Task: estimate the LAK result for SnSiO4 (space group P2) (-1.5% uniaxial strain along [010]) (remark: doubtful).
Answer: directional harmonic mean hole mass ⟨1/m$_h$*⟩⁻¹ 6.830 m_0

Q: What does PBEsol give for orthorhombic VFeBa$_2$O$_6$ (space group Pmm2) (-3% biaxial strain in the (100) plane)?
A: The cell volume per atom is 11.8 Å³ per atom.

Task: estimate the PBEsol result for tetragonal NiMn$_3$N (space group P4/mmm).
Answer: ΔE$_f$ -0.14 eV atom⁻¹

Q: What does PBEsol give for ZrNb4C2N3 (space group R3m) (+0.8% biaxial strain in the (0001) plane)?
A: The a-axis lattice constant is 3.168 Å, the unit cell dimension c is 38.26 Å, the crystallographic density D$_x$ is 7.923 g cm⁻³, the average nearest-neighbor distance is 2.208 Å, the minimum first-shell distance around Nb is 2.185 Å and the d$_{max}$ from Nb to its first coordination shell is 2.261 Å.

Q: What does PBE+U give for Na2CoO2 (space group C2/c, no. 15)?
A: The total magnetic moment per atom is 0.20 μB/atom.

Task: estimate the PBEsol result for orthorhombic Ta$_2$O$_5$ (space group Cmmm) (at 2.5 GPa) (remark: without LO-TO splitting).
Answer: maximum zone-center phonon frequency (no LO-TO splitting) 873 cm^-1

Q: What does PET-OMat-S (machine-learned potential) give for rhombohedral TaLi$_2$AsO$_6$ (space group R3) (+2.4% biaxial strain in the (0001) plane)?
A: The E(ε) − E(0) is 8.732 meV atom⁻¹ and the average in-plane normal stress (+ tensile, − compressive) is 5.892 GPa.

Task: estimate the LDA result for LaYTe6 (space group Amm2) (+1% biaxial strain in the (001) plane).
Answer: cell volume per atom 30.4 Å³ per atom

Q: What does PBEsol give for monoclinic NiRuSi$_2$ (space group P2$_1$) (remark: doubtful)?
A: The G$_{Hill}$ is 103.7 GPa, the modulus of elasticity (Hill average) is 270.8 GPa, the ν$_H$ is 0.305, the longitudinal acoustic velocity (polycrystalline average) is 7.030 km/s, the polycrystalline transverse sound velocity is 3.720 km/s and the elastic-constant Debye temperature T$_D$ is 541.4 K.

Task: estimate the PBE+U result for monoclinic NiCr$_3$Li$_4$O$_8$ (space group C2/m).
Answer: a-axis lattice constant 10.23 Å, b lattice parameter 5.914 Å, unit cell dimension c 5.099 Å and angle β between the conventional lattice vectors a and c 109.5 °

Q: What does PET-OMat-S (machine-learned potential) give for cubic Au$_4$ScY$_3$ (space group Im$\bar{3}$m)?
A: The bulk elastic modulus is 86 GPa.

Task: estimate the vdW-DF2 result for PdCd3 (space group Pm-3m) (+1.5% uniaxial strain along [001]).
Answer: calculated band gap 0.00 eV

Task: estimate the HSE06 result for trigonal ordered Si$_{0.5}$Ge$_{0.5}$ (space group P$\bar{3}$m1).
Answer: calculated band gap 0.68 eV
In the lab, Si0.5Ge0.5 (alloy, amorphous) shows an optical gap of 1.43 eV (film, hydrogenated a-Si,Ge:H, about 50 at.% Ge, magnetron sputtered, Tauc plot).

Q: What does PET-MAD-S 1.6+D3(BJ) (machine-learned potential) give for trigonal PtS$_2$ (space group P$\bar{3}$m1) (-0.8% uniaxial strain along [1-100]) (remark: doubtful: it relaxed to a cell whose proportions differ from the given one's by over 8%; without LO-TO splitting)?
A: The maximum zone-center phonon frequency (no LO-TO splitting) is 354 cm^-1.
Experiment gives PtS2 (P-3m1) a highest zone-centre phonon of 343 cm⁻¹ (film, Raman).

Q: What does LAK give for tetragonal VTiO$_4$ (space group I$\bar{4}$m2) (at 16 GPa)?
A: The total magnetic moment per atom is 0.17 μB/atom.

Task: estimate the PBEsol result for rhombohedral RhLiO$_2$ (space group R$\bar{3}$m).
Answer: calculated band gap 0.65 eV

Task: estimate the PBEsol result for WSiC2 (space group P3m1) (remark: without LO-TO splitting).
Answer: maximum zone-center phonon frequency (no LO-TO splitting) 779 cm^-1

Q: What does MACE-MPA-0 (machine-learned potential) give for monoclinic In$_2$CaC$_2$ (space group P2/m)?
A: The G$_{Hill}$ is 26.68 GPa, the modulus of elasticity (Hill average) is 70.52 GPa, the ν$_H$ is 0.322, the longitudinal acoustic velocity (polycrystalline average) is 4.417 km/s, the polycrystalline transverse sound velocity is 2.265 km/s and the elastic-constant Debye temperature T$_D$ is 284.2 K.

Task: estimate the PBEsol result for monoclinic Hf$_2$ThO$_6$ (space group C2/m).
Answer: lowest optical-branch frequency at the BZ center (negative for an imaginary mode) 98.06 cm^-1, mean clamped-ion dielectric constant 4.348 and polarization-averaged long-wavelength refractive index 2.085

Task: estimate the rev-vdW-DF2 result for Mo4SSeTe6 (space group P3m1) (biaxial ε∥ = +0.8%, (0001) plane).
Answer: E(ε) − E(0) 1.475 meV atom⁻¹ and average in-plane normal stress (+ tensile, − compressive) 1.281 GPa

Q: What does PBE give for orthorhombic CoRu$_7$ (space group Pmmm)?
A: The average DOS within approximately ±0.2 eV of the Fermi level is 1.199 states/eV per atom, the spin polarization P close to the Fermi level is -5.63 % and the maximum spin magnetic moment on a single atom is 1.014 μ_B.

Task: estimate the HSE06 result for a sheet of MnBiSbTe4 (+3.6% biaxial strain in its plane).
Answer: total magnetic moment per atom 0.71 μB/atom

Task: estimate the PBEsol result for Al1 Ga1 In4 Sb6 (space group Cm) (ε_[100] = +3%, uniaxial).
Answer: d$_{max}$ from Al to its first coordination shell 2.726 Å and average lateral strain -0.962 %

Q: What does PBE give for ScGaN2 (space group R-3m) (+1% biaxial strain in the (10-10) plane, other dimensions held)?
A: The lowest optical-branch frequency at the BZ center (negative for an imaginary mode) is 109.8 cm^-1, the mean clamped-ion dielectric constant is 9.215 and the polarization-averaged long-wavelength refractive index is 3.036.